First-principles data

[WC] TaVN₂ in #44 (remark: doubtful): density of states within about 0.2 eV of the Fermi level = 0.092 states/eV per atom
[PBE+D3] ordered HgSe₀.₅Te₀.₅ in #160: calculated band gap = 0.0 eV
[PBEsol] magnesite (MgCO₃), (0001) biaxial strain, ε = -1%: hole mass (harmonic mean over directions) = 2.961 m_e, energy relative to the unstrained cell = 1.895 meV/atom, mean in-plane stress, positive in tension = -2.946 GPa
[PET-OMAD-S (machine-learned potential)] beta-AgI in #186: volume = 34 Å³ per atom; vs expt.: volume 34.03 Å³/atom (diffraction)
[GW (G₀W₀@PBE)] Cs3Bi in Fm-3m: calculated smallest direct gap = 1.299 eV
[PET-OMAD-S (machine-learned potential)] ZrSc₃Ru₄ in #229: transverse speed of sound in a polycrystal = 2.693 km/s, elastic Debye temperature = 356.4 K
[HSE06] half-Heusler YPtSb: calculated smallest direct gap = 1.020 eV; vs expt.: band gap 0.16 eV (high-temperature resistivity)
[PBEsol] Ag₂In in #166: lattice constant a = 3.060 Å, lattice constant c = 20.79 Å, density = 9.772 g/cm³, mean distance to the nearest neighbour = 2.874 Å
[WC] Pd₃Ti in #221, fixed Pd₃Sn cell (remark: doubtful): density of states within about 0.2 eV of the Fermi level = 0.381 states/eV per atom
[PET-OMAD-S (machine-learned potential)] SnSi in F-43m: transverse speed of sound in a polycrystal = 2.578 km/s, elastic Debye temperature = 285.1 K
[GLLB-SC] ordered Mg₀.₅Zn₀.₅F₂ in #109: electron effective mass = 0.59 electron masses
[PBE] NbV in #221: density of states within about 0.4 eV of the Fermi level = 1.527 states/eV per atom
[HSE06] rock-salt LiBr, pressurized to 10 GPa: calculated smallest direct gap = 7.306 eV; vs expt.: LiBr (rock salt, Fm-3m) at ambient pressure: band gap 7.6 eV (mostly low-temperature values)
[AM05] beta1-Cu₃Al, (001) biaxial strain, ε = +1.6%: calculated band gap = 0.0 eV
[r²SCAN] CuWMoAl in #216: elastic constant C44 = 106.7 GPa, Drude plasma energy (mean over directions) = 5.419 eV, resistivity times mean free path, ρλ (mean over directions) = 10.08 10⁻¹⁶ Ω m², Poisson's ratio (Hill average) = 0.382
[LDA] alpha-Sn, (110) biaxial strain, ε = +1.6%: density of states within about 0.2 eV of the Fermi level = 0.074 states/eV per atom, energy relative to the unstrained cell = 3.709 meV/atom, mean in-plane stress, positive in tension = 1.313 GPa